At the GGA-PBEsol level, WPtNi2 (I-4m2, #119) shows a lowest optical phonon at the zone centre (negative if imaginary) of 144.5 cm⁻¹.
At the optB86b-vdW level, VFeSb (P6_3/mmc, #194) (-1.5% uniaxial strain along [1-100]) (remark: doubtful) shows a net moment of 0.14 μB/atom.
According to EAM (force field), PtAg2Cu4 (I4/mmm) (remark: doubtful: it relaxed to a cell whose proportions differ from the given one's by over 8%) has a shear modulus (Hill average) of 28.03 GPa, a Young's modulus (Hill average) of 77.35 GPa, an elastic constant C11 of 160.1 GPa, an elastic constant C12 of 62.84 GPa, an elastic constant C13 of 97.18 GPa and an elastic constant C33 of 133.5 GPa.
According to r2SCAN+D3(BJ), Zr2PbGeS6Se2 (Cm, #8) has a lattice constant a of 14.25 Å, a lattice constant b of 3.684 Å, a lattice constant c of 10.82 Å, a density of 4.753 g/cm³, a mean distance to the nearest neighbour of 2.387 Å and a β of the conventional cell of 90.42 °.
According to LDA, MgSn3O4 (Amm2) (remark: doubtful: it includes the strain energy of another functional's geometry) has an energy of formation of -1.83 eV/atom.
According to PET-OMAD-S (machine-learned potential), Pb2MgS2Se (P-3m1, #164) has a volume of 23.7 Å³/atom.
At the MS-PBEl level, WCo (Pmma, #51) shows a density of states within about 0.2 eV of the Fermi level of 0.811 states/eV per atom and a mean Fermi velocity of 3.999 10⁵ m/s.
At the r²SCAN level, LiZn2GaCd (I-4m2) shows a volume of 19.5 Å³/atom.
At the r²SCAN level, KAg2SbSe4 (I-42m, #121) (+1% biaxial strain in the (100) plane, other dimensions held) shows a mean distance to the nearest neighbour of 2.660 Å, a shortest distance from K to its first shell of neighbours of 3.363 Å and a longest distance from K to its first shell of neighbours of 3.363 Å.
According to PBEsol+D3(BJ), GeP (P-6m2, #187) has a computed band gap of 0.00 eV. In experiments on GeP (C2/m), the band gap is 0.9 eV.
At the GGA-PBEsol level, CaCuRuGe2 (I-4m2, #119) shows a computed band gap of 0.00 eV.
At the GGA-PBEsol level, Pt3Au2 (P-3m1) shows a density of states within about 0.2 eV of the Fermi level of 0.964 states/eV per atom.
At the GGA-PBEsol level, Na2TlCl3 (Immm, #71) shows a bulk modulus of 24 GPa.
At the HSE level, hexagonal ZrO (P-62m) (+1.6% uniaxial strain along [1-100], other dimensions held) (remark: without LO-TO splitting) shows a top optical phonon of 518 cm-1.
At the PET-OMAD-S (machine-learned potential) level, CaCdAl4 (F-43m, #216) shows a lowest optical phonon at the zone centre (negative if imaginary) of 63.41 cm⁻¹.
At the PET-OMAD-S (machine-learned potential) level, Cd3Zn3S2Te4 (P3m1) shows a volume of 27.9 Å³/atom.
According to r²SCAN, MgHg3SeTe2S (Pm, #6) (on the lattice of MgCd3SeTe2S) has a lowest optical phonon at the zone centre (negative if imaginary) of 14.00 cm⁻¹.
At the r²SCAN level, Hf3CO2 (Immm) shows a density of 13.25 g/cm³, a mean distance to the nearest neighbour of 2.227 Å, a lattice constant a of 3.179 Å, a lattice constant b of 4.502 Å, a lattice constant c of 10.15 Å and a mean distance from the O site to its 6 nearest neighbours of 2.351 Å.
At the LDA level, MgCdHgSeTe2 (P1, #1) (remark: doubtful: it includes the strain energy of another functional's geometry) shows an energy of mixing from Cd2HgSeTe2 and Mg2HgSeTe2 in the Cm structure of -8.197 meV/atom.
According to DD-RSH-CAM, Ag2CdZn3AlGaS8 (P1, #1) has a computed band gap of 3.50 eV.
According to LDA, HfTe2Se (P2_1/m, #11) has a density of states within about 0.4 eV of the Fermi level of 0.258 states/eV per atom and an energy of mixing from HfSe3 and HfTe3 in the P21/m structure of -17.66 meV/atom.
At the GGA-PBEsol level, CsNaHgS2 (I-4m2, #119) (remark: doubtful) shows a mean electronic relative permittivity of 5.938 and a long-wavelength refractive index (mean over directions) of 2.437.
At the PET-OMat-S (machine-learned potential) level, LiAgAl2TeSe3 (Cm, #8) shows a volume of 25.8 Å³/atom.
At the PET-MAD-S 1.6 (machine-learned potential) level, CdCN2 (C2/m, #12) shows a volume of 13.2 Å³/atom. In the lab, CdCN2 (R-3m) shows a volume of 13.10 Å³/atom (diffraction).